First-principles data

rev-vdW-DF2 predicts that PbZnBiCl (#187) has a cell volume per atom of 27.9 Å³/atom. vdW-DF-cx gives NbVSi$_{2}$ (#71) a cell volume per atom of 14.3 Å³/atom. CHGNet 0.3.0+D3(BJ) (machine-learned potential) gives LaBiAl2O6 (R32) (+1.5% biaxial strain in the (0001) plane) a cell volume per atom of 11.1 Å³/atom. SevenNet-0 (machine-learned potential) gives Nb$_{2}$CN (#166) a cell volume per atom of 11.3 Å³/atom. Measurements on Sr3Ti2O7 (I4/mmm) find a volume of 12.92 Å³/atom (diffraction). AM05 predicts that Ruddlesden–Popper Sr$_{3}$Ti$_{2}$O$_{7}$ (#139) has a cell volume per atom of 12.9 Å³/atom. r2SCAN predicts that BaLa$_{2}$TiO$_{6}$ (#155) (pressurized to 8 GPa) has a cell volume per atom of 16.2 Å³/atom. PBEsol gives Na$_{2}$LiAg$_{2}$F$_{5}$ (#44) a cell volume per atom of 12.7 Å³/atom. PBE+U gives Na$_{8}$Cu$_{3}$V$_{2}$O$_{10}$ (#8) a cell volume per atom of 14.6 Å³/atom. PBE+D3(BJ) gives ordered ZrBr$_{2.5}$Cl$_{1.5}$ (#1) (-1.2% biaxial strain parallel to (010)) a cell volume per atom of 30.2 Å³/atom. r2SCAN gives AgPb$_{2}$Sn$_{2}$ (#37) a cell volume per atom of 27.6 Å³/atom. rSCAN predicts that D022 NbAl3 (I4/mmm) has a cell volume per atom of 15.7 Å³/atom. LDA gives AlZrGeN (#187) (pressurized to 1.5 GPa) a cell volume per atom of 17.1 Å³/atom. As measured, InTe (Fm-3m) has a volume of 29.22 Å³/atom (diffraction). r2SCAN predicts that rock-salt indium(II) telluride has a cell volume per atom of 30.0 Å³/atom. r2SCAN predicts that Cd$_{3}$SSe$_{2}$ (#8) ([001] axis strained uniaxially by -1%) has a cell volume per atom of 27.6 Å³/atom. In the lab, BAs (F-43m) shows a volume of 13.63 Å³/atom (diffraction). vdW-DF2 gives boron monoarsenide (BAs) (#194) a cell volume per atom of 20.7 Å³/atom. PBEsol gives GeSi$_{2}$C$_{2}$Sn (#156) ([11$\bar{2}$0] axis strained uniaxially by -0.8%) a cell volume per atom of 15.3 Å³/atom.